Experiment gives CuGaO2 (R-3m) a highest zone-centre phonon of 729 cm⁻¹ (rhombohedral delafossite, Raman spectroscopy). We ran r2SCAN on delafossite CuGaO2 (space group R-3m, #166) and found that its lowest Grüneisen coefficient of Brillouin-zone-centre vibrations with frequencies exceeding 50 cm⁻¹ is -0.10, its mode Grüneisen parameter of the highest-frequency zone-center phonon is 1.18, its slope of wavenumber versus pressure for the highest mode at the Brillouin zone centre is 5.15 cm⁻¹ per GPa, its highest Γ-point phonon frequency without LO–TO splitting is 722 cm^-1, its pressure shift rate dν/dP of the highest-wavenumber Raman band is 5.15 cm⁻¹ per GPa and its B (hydrostatic compression) is 165 GPa.
We ran r2SCAN on beta-SrGe(PO4)2 and found that its lowest Grüneisen coefficient of Brillouin-zone-centre vibrations with frequencies exceeding 50 cm⁻¹ is 0.14, its mode Grüneisen parameter of the highest-frequency zone-center phonon is 0.25, its slope of wavenumber versus pressure for the highest mode at the Brillouin zone centre is 3.97 cm⁻¹ per GPa, its highest Γ-point phonon frequency without LO–TO splitting is 1211 cm^-1, its pressure shift rate dν/dP of the highest-wavenumber Raman band is 3.97 cm⁻¹ per GPa and its B (hydrostatic compression) is 77 GPa.
When Pt2Si (space group I4/mmm, #139) is calculated with r2SCAN, the lowest Grüneisen coefficient of Brillouin-zone-centre vibrations with frequencies exceeding 50 cm⁻¹ is 1.95, the mode Grüneisen parameter of the highest-frequency zone-center phonon is 2.46, the slope of wavenumber versus pressure for the highest mode at the Brillouin zone centre is 3.63 cm⁻¹ per GPa, the highest Γ-point phonon frequency without LO–TO splitting is 333 cm^-1, the dω/dP of the highest Raman-active mode is 1.56 cm⁻¹ per GPa and the B (hydrostatic compression) is 225 GPa.
When GaGe2As (space group I-42d) is calculated with r2SCAN+rVV10, the lowest Grüneisen coefficient of Brillouin-zone-centre vibrations with frequencies exceeding 50 cm⁻¹ is -1.45, the mode Grüneisen parameter of the highest-frequency zone-center phonon is 1.10, the dω/dP of the highest Raman-active mode is 4.67 cm⁻¹ per GPa, the slope of wavenumber versus pressure for the highest mode at the Brillouin zone centre is 4.67 cm⁻¹ per GPa, the highest Γ-point phonon frequency without LO–TO splitting is 290 cm^-1 and the B (hydrostatic compression) is 68 GPa.
When ErRh2Si2 (space group I4/mmm, #139) is calculated with r2SCAN, the lowest Grüneisen coefficient of Brillouin-zone-centre vibrations with frequencies exceeding 50 cm⁻¹ is 1.19, the mode Grüneisen parameter of the highest-frequency zone-center phonon is 2.44, the slope of wavenumber versus pressure for the highest mode at the Brillouin zone centre is 6.70 cm⁻¹ per GPa, the highest Γ-point phonon frequency without LO–TO splitting is 468 cm^-1, the dω/dP of the highest Raman-active mode is 6.70 cm⁻¹ per GPa and the B (hydrostatic compression) is 171 GPa.
We ran r2SCAN on HfCuGeAs (space group P4/nmm, #129) and found that its lowest Grüneisen coefficient of Brillouin-zone-centre vibrations with frequencies exceeding 50 cm⁻¹ is 1.08, its mode Grüneisen parameter of the highest-frequency zone-center phonon is 2.31, its slope of wavenumber versus pressure for the highest mode at the Brillouin zone centre is 3.86 cm⁻¹ per GPa, its highest Γ-point phonon frequency without LO–TO splitting is 214 cm^-1, its dω/dP of the highest Raman-active mode is 3.86 cm⁻¹ per GPa and its B (hydrostatic compression) is 128 GPa.
We ran r2SCAN on Ag2SiP2 (space group I-42d, #122) and found that its lowest Grüneisen coefficient of Brillouin-zone-centre vibrations with frequencies exceeding 50 cm⁻¹ is 0.44, its mode Grüneisen parameter of the highest-frequency zone-center phonon is 1.43, its slope of wavenumber versus pressure for the highest mode at the Brillouin zone centre is 7.75 cm⁻¹ per GPa, its highest Γ-point phonon frequency without LO–TO splitting is 510 cm^-1, its dω/dP of the highest Raman-active mode is 7.75 cm⁻¹ per GPa and its B (hydrostatic compression) is 94 GPa.
When Ti2ZnGe3 (space group Amm2, #38) is calculated with r2SCAN, the lowest Grüneisen coefficient of Brillouin-zone-centre vibrations with frequencies exceeding 50 cm⁻¹ is 1.36, the mode Grüneisen parameter of the highest-frequency zone-center phonon is 1.51, the slope of wavenumber versus pressure for the highest mode at the Brillouin zone centre is 4.04 cm⁻¹ per GPa, the highest Γ-point phonon frequency without LO–TO splitting is 310 cm^-1, the dω/dP of the highest Raman-active mode is 4.04 cm⁻¹ per GPa and the B (hydrostatic compression) is 116 GPa.
We ran r2SCAN on α-ThSi2-type LaGe2 (space group I41/amd, #141) and found that its lowest Grüneisen coefficient of Brillouin-zone-centre vibrations with frequencies exceeding 50 cm⁻¹ is 0.11, its mode Grüneisen parameter of the highest-frequency zone-center phonon is 1.21, its slope of wavenumber versus pressure for the highest mode at the Brillouin zone centre is 3.57 cm⁻¹ per GPa, its highest Γ-point phonon frequency without LO–TO splitting is 204 cm^-1, its dω/dP of the highest Raman-active mode is 3.57 cm⁻¹ per GPa and its B (hydrostatic compression) is 69 GPa.
We ran r2SCAN on Y2Ni4GaSi3 (space group P-4m2, #115) and found that its lowest Grüneisen coefficient of Brillouin-zone-centre vibrations with frequencies exceeding 50 cm⁻¹ is 1.39, its mode Grüneisen parameter of the highest-frequency zone-center phonon is 2.08, its slope of wavenumber versus pressure for the highest mode at the Brillouin zone centre is 5.17 cm⁻¹ per GPa, its highest Γ-point phonon frequency without LO–TO splitting is 360 cm^-1, its dω/dP of the highest Raman-active mode is 5.17 cm⁻¹ per GPa and its B (hydrostatic compression) is 145 GPa.
We ran r2SCAN+rVV10 on AgIn3Sb2Te2 (space group P-4m2, #115) and found that its lowest Grüneisen coefficient of Brillouin-zone-centre vibrations with frequencies exceeding 50 cm⁻¹ is 1.14, its mode Grüneisen parameter of the highest-frequency zone-center phonon is 1.14, its dω/dP of the highest Raman-active mode is 4.65 cm⁻¹ per GPa, its slope of wavenumber versus pressure for the highest mode at the Brillouin zone centre is 4.65 cm⁻¹ per GPa, its highest Γ-point phonon frequency without LO–TO splitting is 184 cm^-1 and its B (hydrostatic compression) is 45 GPa.
We ran r2SCAN on TmCoGe (space group Pnma, #62) and found that its lowest Grüneisen coefficient of Brillouin-zone-centre vibrations with frequencies exceeding 50 cm⁻¹ is 0.61, its mode Grüneisen parameter of the highest-frequency zone-center phonon is 1.53, its slope of wavenumber versus pressure for the highest mode at the Brillouin zone centre is 3.60 cm⁻¹ per GPa, its highest Γ-point phonon frequency without LO–TO splitting is 242 cm^-1, its dω/dP of the highest Raman-active mode is 3.60 cm⁻¹ per GPa and its B (hydrostatic compression) is 103 GPa.
We ran r2SCAN on IrGa2Si2 (space group C2/m, #12) and found that its lowest Grüneisen coefficient of Brillouin-zone-centre vibrations with frequencies exceeding 50 cm⁻¹ is 0.73, its mode Grüneisen parameter of the highest-frequency zone-center phonon is 1.72, its slope of wavenumber versus pressure for the highest mode at the Brillouin zone centre is 5.19 cm⁻¹ per GPa, its highest Γ-point phonon frequency without LO–TO splitting is 409 cm^-1, its dω/dP of the highest Raman-active mode is 5.19 cm⁻¹ per GPa and its B (hydrostatic compression) is 136 GPa.
We ran r2SCAN on Sm3Co2Ge4 (space group C2/m, #12) and found that its lowest Grüneisen coefficient of Brillouin-zone-centre vibrations with frequencies exceeding 50 cm⁻¹ is 0.85, its mode Grüneisen parameter of the highest-frequency zone-center phonon is 1.69, its slope of wavenumber versus pressure for the highest mode at the Brillouin zone centre is 4.96 cm⁻¹ per GPa, its highest Γ-point phonon frequency without LO–TO splitting is 269 cm^-1, its dω/dP of the highest Raman-active mode is 4.96 cm⁻¹ per GPa and its B (hydrostatic compression) is 91 GPa.
When GaGe2Sb (space group I-42d, #122) is calculated with r2SCAN+rVV10, the lowest Grüneisen coefficient of Brillouin-zone-centre vibrations with frequencies exceeding 50 cm⁻¹ is -1.84, the mode Grüneisen parameter of the highest-frequency zone-center phonon is 1.47, the dω/dP of the highest Raman-active mode is 6.90 cm⁻¹ per GPa, the slope of wavenumber versus pressure for the highest mode at the Brillouin zone centre is 6.90 cm⁻¹ per GPa, the highest Γ-point phonon frequency without LO–TO splitting is 280 cm^-1 and the B (hydrostatic compression) is 60 GPa.
When CsPO2F2 (space group Pnma, #62) is calculated with r2SCAN, the lowest Grüneisen coefficient of Brillouin-zone-centre vibrations with frequencies exceeding 50 cm⁻¹ is -0.02, the mode Grüneisen parameter of the highest-frequency zone-center phonon is 0.09, the slope of wavenumber versus pressure for the highest mode at the Brillouin zone centre is 7.32 cm⁻¹ per GPa, the highest Γ-point phonon frequency without LO–TO splitting is 1321 cm^-1, the pressure shift rate dν/dP of the highest-wavenumber Raman band is 7.32 cm⁻¹ per GPa and the B (hydrostatic compression) is 16 GPa.
We ran r2SCAN on Ti8O13 (space group R-3, #148) and found that its lowest Grüneisen coefficient of Brillouin-zone-centre vibrations with frequencies exceeding 50 cm⁻¹ is -0.43, its mode Grüneisen parameter of the highest-frequency zone-center phonon is 1.45, its slope of wavenumber versus pressure for the highest mode at the Brillouin zone centre is 5.78 cm⁻¹ per GPa, its highest Γ-point phonon frequency without LO–TO splitting is 713 cm^-1, its pressure shift rate dν/dP of the highest-wavenumber Raman band is 5.78 cm⁻¹ per GPa and its B (hydrostatic compression) is 179 GPa.
When Sc2Rh3Ge5 (space group Cmc21, #36) is calculated with r2SCAN, the lowest Grüneisen coefficient of Brillouin-zone-centre vibrations with frequencies exceeding 50 cm⁻¹ is 0.36, the mode Grüneisen parameter of the highest-frequency zone-center phonon is 1.60, the slope of wavenumber versus pressure for the highest mode at the Brillouin zone centre is 3.23 cm⁻¹ per GPa, the highest Γ-point phonon frequency without LO–TO splitting is 281 cm^-1, the dω/dP of the highest Raman-active mode is 3.23 cm⁻¹ per GPa and the B (hydrostatic compression) is 139 GPa.
When La2Ni4ZnSi3 (space group P-4m2) is calculated with r2SCAN, the lowest Grüneisen coefficient of Brillouin-zone-centre vibrations with frequencies exceeding 50 cm⁻¹ is 1.51, the mode Grüneisen parameter of the highest-frequency zone-center phonon is 1.73, the slope of wavenumber versus pressure for the highest mode at the Brillouin zone centre is 4.42 cm⁻¹ per GPa, the highest Γ-point phonon frequency without LO–TO splitting is 318 cm^-1, the dω/dP of the highest Raman-active mode is 4.42 cm⁻¹ per GPa and the B (hydrostatic compression) is 124 GPa.